Simulation summary

compound & symmetry & system & experiment & theory & remark & top zone-centre optical mode [cm⁻¹] \\
\hline
SnSi3 & Fmm2 & - & - & SevenNet-l3i5 (machine-learned potential) & without LO-TO splitting & 433 \\
PtCo$_4$Fe$_5$ & P4/mmm & - & - & EAM (force field) & doubtful: it relaxed to a cell whose proportions differ from the given one's by over 8%; without LO-TO splitting & 289 \\
SnMg$_3$O$_4$ & Cmmm & - & - & MACE-MPA-0 (machine-learned potential) & without LO-TO splitting & 541 \\
zincblende SiC & - & ε_[001] = +2%, uniaxial & unstrained SiC (3C (zinc blende), F-43m): highest zone-centre phonon = 797.5 cm⁻¹ (292 K, FTIR reflectance) & Tersoff (force field) & without LO-TO splitting & 989 \\
GeTe & - & two-dimensional crystal, both in-plane lattice constants changed by -1% & - & PET-MAD-S 1.6 (machine-learned potential) & without LO-TO splitting & 193 \\
zinc-blende CdTe & F-43m & +1.6% uniaxial strain along [001] & unstrained CdTe (F-43m): highest zone-centre phonon = 141 cm⁻¹ (Raman scattering) & MACE-MPA-0 (machine-learned potential) & without LO-TO splitting & 125 \\
ScMgKN$_2$ & P$\bar{4}$m2 & ε_[001] = +2.4%, uniaxial & - & PBEsol & without LO-TO splitting & 502 \\
Pd$_2$IrFe & Fm$\bar{3}$m & - & - & MACE-MPA-0 (machine-learned potential) & without LO-TO splitting & 156 \\
Cu3Au-type Pt$_3$Ti & - & (001) biaxial strain, ε = -2.4% & - & PBEsol & without LO-TO splitting & 199 \\
GaInAsBi & R3m & - & - & PW91 & without LO-TO splitting & 220 \\
Hf$_2$N$_2$S & P6$_3$/mmc & - & - & SevenNet-l3i5 (machine-learned potential) & without LO-TO splitting & 634 \\
fluorite-type SnO$_2$ & Fm$\bar{3}$m & - & SnO2 (rutile, P42/mnm): highest zone-centre phonon = 782 cm⁻¹ (single crystal, B2g) & PBE & without LO-TO splitting & 493 \\
CdB4Ge & Pmmm & - & - & MACE-MPA-0 (machine-learned potential) & doubtful: it relaxed to a cell whose proportions differ from the given one's by over 8%; without LO-TO splitting & 541 \\
AgNaTe & P4/nmm & - & - & LDA & without LO-TO splitting & 159 \\
dhcp Pd & - & - & - & PBEsol & without LO-TO splitting & 230 \\
GeSi$_3$ & C2/m & - & Si0.75Ge0.25 (diamond-type random alloy, Fd-3m): highest zone-centre phonon = 502 cm⁻¹ (film, 300 K, Raman scattering) & LDA & without LO-TO splitting & 510 \\
Cd$_6$SeS$_2$Te$_3$ & P31m & - & - & PBE+D3(BJ) & without LO-TO splitting & 262 \\
Ru & - & (0001) biaxial strain, ε = +1.5% & - & PET-MAD-S 1.6 (machine-learned potential) & without LO-TO splitting & 233 \\
trigonal K$_2$GeF$_6$ & - & in the K$_2$IrF$_6$ lattice & unstrained K2GeF6 (P-3m1): highest zone-centre phonon = 630 cm⁻¹ (powder, Raman) & r²SCAN & without LO-TO splitting & 602 \\
NbP & I4$_1$md & (001) biaxial strain, ε = +0.5% & unstrained NbP (I41md): highest zone-centre phonon = 391 cm⁻¹ (single crystal, Raman at room temperature) & MACE-MPA-0 (machine-learned potential) & without LO-TO splitting & 277 \\
CSi3 & P21/m & - & - & PBEsol & without LO-TO splitting & 813 \\
HgCd$_5$STe$_5$ & Cm & - & - & PET-OMat-S (machine-learned potential) & without LO-TO splitting & 227 \\
Sc3InAl4N8 & R-3m & - & - & PET-MAD-S 1.6+D3(BJ) (machine-learned potential) & without LO-TO splitting & 741 \\
FeLaSi & P4/nmm & ε_[110] = +1%, uniaxial & - & MACE-MPA-0 (machine-learned potential) & without LO-TO splitting & 336 \\